First-principles data

Crystal, Symmetry, System, Theory, Remark, Result, measured
Ru4Ge3Pb, R3, -, PBE, -, energy of formation -0.01 eV per atom, -
kesterite SnZnCu2S4, -, -, r²SCAN, -, calculated band gap 0.35 eV, -
β-tin Si, I41/amd, -, GFN1-xTB (tight binding), without LO-TO splitting, top optical phonon 291 cm⁻¹, "Si (diamond cubic, Fd-3m): highest zone-centre phonon 520 cm⁻¹ (single crystal, micro-Raman)"
TiNb2HfC4, C2/m, "+2.4% biaxial strain in the (001) plane, other dimensions held", PBEsol, -, "density of states within about 0.2 eV of the Fermi level 0.336 states/eV per atom; energy relative to the unstrained cell 26.01 meV/atom; mean in-plane stress, positive in tension 15.31 GPa", -
Ru3Sr2BaO9, Cmmm, -, SevenNet-l3i5 (machine-learned potential), without LO-TO splitting, top optical phonon 564 cm⁻¹, -
layered CoLiO2, R-3m, +1.5% uniaxial strain along [0001], GW (G0W0@PBEsol), -, calculated smallest direct gap 1.881 eV, -
AuGaSeTe, P4/mmm, -, optB86b-vdW, doubtful: it includes the strain energy of another functional's geometry, energy of formation -0.07 eV per atom, -
rocksalt SrS, Fm-3m, -, PBE, -, calculated smallest direct gap 2.968 eV, "smallest direct gap 4.83 eV (NaCl type, single crystal, 2 K, direct gap at X point)"
SnO, -, "nanosheet, +1% uniaxial strain along a shortest lattice vector", r²SCAN, -, electron affinity 2.36 eV, -
Mg2GeZnS4, P4mm, +3% shear strain between [100] and [001], LDA, -, shear stress 1.441 GPa, -
NbAl2SrO6, R32, -, PBEsol, -, energy of formation -2.75 eV per atom, -
Co2AgCu, P-6m2, -, PBEsol, -, net moment 0.81 μB per atom, -
GaInZn3O6, R3m, at 3 GPa, PBEsol, -, lattice constant a 3.274 Å; lattice constant c 41.22 Å; density 6.207 g/cm³; mean distance to the nearest neighbour 1.963 Å; shortest distance from In to its first shell of neighbours 2.176 Å; longest distance from In to its first shell of neighbours 2.180 Å, -
NbTaO5, P21/m, at 8 GPa, PET-OMat-S (machine-learned potential), -, volume 13.8 Å³ per atom, -
Pb4GeSe3Te2, Cm, on the lattice of Pb4SnSe3Te2, PBE, -, mean electron mass 0.18 electron masses, -
MnP-type PtGe, -, +1.6% biaxial strain in the (001) plane, r²SCAN, -, calculated band gap 0.00 eV, "unstrained PtGe (Pnma): band gap 0 eV (a metal, no gap)"
PbSr2O4, Pbam, -, PBEsol, -, lattice constant a 6.151 Å; lattice constant b 10.09 Å; lattice constant c 3.508 Å; density 6.812 g/cm³; mean distance to the nearest neighbour 2.285 Å, "a = 6.159, b = 10.078, c = 3.502 Å (orthorhombic Pbam, single crystal, single-crystal X-ray diffraction, on the paper's own axes)"
In12Co2Fe5, P-1, -, PBE, -, largest spin moment on one atom 2.410 μB, -
InGaAl2Se6, R3, -, PBE, doubtful: the gap is so narrow that the bands may be inverted, hole mass (harmonic mean over directions) 0.491 m_e, -
AgNO3, R3c, -1% uniaxial strain along [0001], MACE-MPA-0+D3(BJ) (machine-learned potential), doubtful: it relaxed to a cell whose proportions differ from the given one's by over 8%, volume 12.9 Å³ per atom, unstrained AgNO3 (Pbca): volume 12.97 Å³/atom (diffraction)
Cu3PAs, Cmme, -, PET-MAD-S 1.6 (machine-learned potential), -, volume 16.2 Å³ per atom, -
Co2Ag2AlAs, P3m1, -, rSCAN, -, density of states within about 0.2 eV of the Fermi level 0.548 states/eV per atom; spin polarisation near the Fermi level -38.43 %, -
In3GaMg2O8, R-3m, -, PBEsol, -, volume 12.2 Å³ per atom, -
CdIrLi2, F-43m, -, PBEsol, -, bulk modulus 85 GPa, -
Zn2MgO3, Cmc21, Cmc21 order with 44% unlike pairs, PBE, -, density 4.561 g/cm³; mean distance to the nearest neighbour 1.993 Å; lattice constant a 3.300 Å; lattice constant b 17.04 Å; lattice constant c 5.258 Å, -
Mg3Sb2, P-3m1, -2.25% biaxial strain in the (0001) plane, GW (G0W0@PBEsol), -, calculated smallest direct gap 1.971 eV, -
Ni5Pt4Fe2Mn, P4mm, +1.5% uniaxial strain along [001], PET-OMat-S (machine-learned potential), -, "energy relative to the unstrained cell 1.348 meV/atom; uniaxial stress, positive in tension 2.366 GPa", -
PtTaS4, P2/m, -, LDA, doubtful: it includes the strain energy of another functional's geometry, energy of formation -0.71 eV per atom, -
ZnMg3S4, P3m1, -, r²SCAN, -, mean electron mass 0.26 electron masses, -
Hg6S5Se, P3m1, -, PET-MAD-S 1.6 (machine-learned potential), -, bulk modulus 52 GPa, -
TlSbO3, R-3, -, PBEsol, -, volume 17.8 Å³ per atom, TlSbO3 (P6322): volume 17.40 Å³/atom (diffraction)
GeSiO4, P2/c, -1% biaxial strain in the (001) plane, HSE06@PBE, -, calculated band gap 4.90 eV, -